Simulation summary

With r2SCAN+rVV10, we obtain for 1T-SnSe2 in P-3m1 (+2% biaxial strain in the (0001) plane) an average volume per atom of 26.9 Å3/atom. When unstrained SnSe2 (P-3m1) is measured, the volume is 25.74 Å³/atom (diffraction). With PBE, we obtain for rhombohedral YNaF4 in No. 166 (uniaxially strained by +1% along [0001]) a unit-cell edge length a of 3.937 Å, a c of 19.34 Å, a calculated density of 3.606 g/cm^3, a nearest-neighbor distance averaged over all atoms of 2.274 Å, a minimum distance from Y to its nearest neighbors of 2.156 Å and a longest Y bond length in the first coordination shell of 2.332 Å. When unstrained YNaF4 (β, fluorite structure, Fm-3m) is measured, the density is 3.87 g/cm³ (298 K). With PBE, we obtain for a sheet of ordered Zr0.5Ti0.5Se2 (remark: doubtful) a DOS near EF (about ±0.2 eV) of 0.140 states/eV per atom. Calculations on monoclinic ordered HgSe0.4Te0.6 in No. 8 with PBE yield a computed E_gap of 0.00 eV. Calculations on PtNiSi2 in Pmn21 (+3% uniaxial strain along [010]) with optB88-vdW yield a computed E_gap of 0.00 eV. Calculations on BaPtSi in P213 with PBE yield an average volume per atom of 25.4 Å3/atom. With PET-OMat-S (machine-learned potential), we obtain for rhombohedral Co3Rh in No. 166 a C44 of 87.71 GPa, a Poisson's ratio (Voigt–Reuss–Hill average) of 0.265, a longitudinal wave speed cL in a polycrystal of 5.775 km/s, an aggregate shear-wave velocity VS of 3.266 km/s and a Debye temperature derived from elastic moduli of 473.6 K. With PBE, we obtain for orthorhombic TiPbO2Te in No. 25 (remark: doubtful: it includes the strain energy of another functional's geometry) an E_f of -1.48 eV/atom. With PBE, we obtain for cubic ordered Hf0.5Zr0.5W2 in No. 216 (biaxial ε∥ = +3%, (001) plane) a DOS near EF (about ±0.2 eV) of 0.453 states/eV per atom, a total energy per atom referenced to zero strain of 30.33 meV atom⁻¹ and a mean in-plane normal stress in the tension-positive convention of 8.405 GPa. Calculations on trigonal Lu2YLaO6 in No. 164 with PBE yield an E_f of -3.48 eV/atom. Calculations on LiFeS2O8 in C2/m (-0.75% biaxial strain in the (100) plane) with PBEsol yield a magnetic moment per atom of 0.42 μB/atom. Calculations on GaAl2PAs2 in I-4m2 with PBE+D3 yield an E_f of -0.50 eV/atom. With PBE, we obtain for lonsdaleite-type Sn an average volume per atom of 37.3 Å3/atom. In the lab, Sn (I41/amd) shows a volume of 27.05 Å³/atom (diffraction). Calculations on rhombohedral ordered In0.5Ga0.5AlSe3 in No. 146 with GW (G0W0 from PBEsol) yield a computed E_gap of 0.84 eV. With PBEsol, we obtain for tetragonal AlCoRuNb in No. 99 (uniaxially strained by -1% along [001]) a unit-cell edge length a of 3.070 Å, a c of 5.751 Å, a calculated density of 8.577 g/cm^3, a nearest-neighbor distance averaged over all atoms of 2.581 Å, a minimum distance from Ru to its nearest neighbors of 2.605 Å and a longest Ru bond length in the first coordination shell of 3.070 Å. With r²SCAN, we obtain for pyrochlore-type In2Si2O7 an average volume per atom of 9.5 Å3/atom. Measurements on In2Si2O7 (C2/m) find a volume of 11.89 Å³/atom (300 K, diffraction). With WC, we obtain for NbSi4C3Ge2 in P3m1 (at 9 GPa) a DOS near EF (about ±0.2 eV) of 0.354 states/eV per atom. Calculations on tetragonal In8IrLa2 in No. 123 (biaxial ε∥ = +2.4%, (001) plane) with optB88-vdW yield a DOS near EF (about ±0.4 eV) of 0.475 states/eV per atom, a total energy per atom referenced to zero strain of 10.20 meV atom⁻¹ and a mean in-plane normal stress in the tension-positive convention of 2.454 GPa. Calculations on a sheet of ScSbTe2Se with PBEsol (remark: doubtful) yield an E_vac − E_VBM of 5.69 eV. With PET-OMat-S (machine-learned potential), we obtain for hexagonal InAgEu6 in No. 187 a C44 of 4.73 GPa. Calculations on trigonal Al2Ga3InN6 in No. 156 (-2.25% biaxial (0001) strain at constant perpendicular cell length) with PET-OMAD-S+D3(BJ) (machine-learned potential) yield a total energy per atom referenced to zero strain of 16.88 meV atom⁻¹ and a mean in-plane normal stress in the tension-positive convention of -10.95 GPa. With AM05, we obtain for hexagonal Co6WNb in No. 187 (biaxial ε∥ = -1.2%, (0001) plane) a DOS near EF (about ±0.2 eV) of 0.925 states/eV per atom. Calculations on a sheet of ordered W0.5Mo0.5O3 with PBEsol (remark: doubtful) yield an E_vac − E_VBM of 8.69 eV. With r²SCAN, we obtain for trigonal ordered TiTa1.5Nb1.5C2 in No. 156 (uniaxially strained by -1.5% along [0001]) an average transverse strain of 0.272 %. With LDA (VWN), we obtain for MnCo in P4/mmm (-2% biaxial strain in the (110) plane) (remark: doubtful: it includes the strain energy of another functional's geometry) a total energy per atom referenced to zero strain of 1.688 meV atom⁻¹. Calculations on AlN in Fm-3m (-1% uniaxial strain along [111]) with PBEsol yield a unit-cell edge length a of 4.044 Å, a calculated density of 4.118 g/cm^3, a nearest-neighbor distance averaged over all atoms of 2.022 Å, a minimum distance from N to its nearest neighbors of 2.022 Å, a longest N bond length in the first coordination shell of 2.022 Å and an average transverse strain of 0.088 %. When unstrained AlN (P63mc) is measured, the density is 3.3 g/cm³ (ceramic, AlN > 97%). When unstrained AlN (rocksalt, Fm-3m) is measured, a = 4.04 Å. With PBEsol, we obtain for Al2PSb in R3m (-2.4% biaxial strain in the (11-20) plane, other dimensions held) a nearest-neighbor distance averaged over all atoms of 2.407 Å, a minimum distance from Al to its nearest neighbors of 2.333 Å and a longest Al bond length in the first coordination shell of 2.605 Å. Calculations on half-Heusler FeNbSb with PBEsol yield an average volume per atom of 17.0 Å3/atom. With LDA, we obtain for hexagonal PbYPI2 in No. 187 an orientationally averaged effective hole mass (harmonic average) of 0.738 m₀. With PET-MAD-S 1.6 (machine-learned potential), we obtain for HfZr2TiSi4 in Pmm2 (at 12 GPa) an average volume per atom of 15.5 Å3/atom. With AM05, we obtain for cubic PdNi3Mn4 in No. 229 a magnetic moment per atom of 0.00 μB/atom. Calculations on hexagonal BP in No. 187 (biaxial ε∥ = -2%, (0001) plane) with LDA yield an effective mass of electrons of 0.28 m₀. Experiment gives unstrained BP (zincblende, F-43m) an electron mass of 0.67 m_e (300 K).